crystal & symmetry & case & expt. & theory & volume per atom [Å3/atom] \\
\hline
Ga5BN6 & R3, rhombohedral & - & - & MACE-MPA-0+D3(BJ) (machine-learned potential) & 10.2 \\
Pd2Na & P63/mmc & +2.4% biaxial strain in the (0001) plane & - & PBE & 18.9 \\
ordered Hf0.5Ti0.5O2 & I-4m2, tetragonal & - & - & MACE-MPA-0 (machine-learned potential) & 13.0 \\
ZrGeO4 & Cmmm, orthorhombic & - & ZrGeO4 (I41/a): volume 10.41 Å³/atom (diffraction) & MACE-MPA-0 (machine-learned potential) & 11.5 \\
ordered W0.8Mo0.2 & R-3m, rhombohedral & +1% (0001) biaxial strain & - & PET-OMAD-S (machine-learned potential) & 15.8 \\
Mg3PbS4 & R3m, rhombohedral & 4 GPa & - & r2SCAN & 23.6 \\
TaNaSe3 & R3c, rhombohedral & - & - & MACE-MPA-0+D3(BJ) (machine-learned potential) & 23.6 \\
Cr3Si-type OsMo3 & - & -1.2% (001) biaxial strain & unstrained OsMo3 (Pm-3n): volume 15.34 Å³/atom (diffraction) & PBEsol & 14.9 \\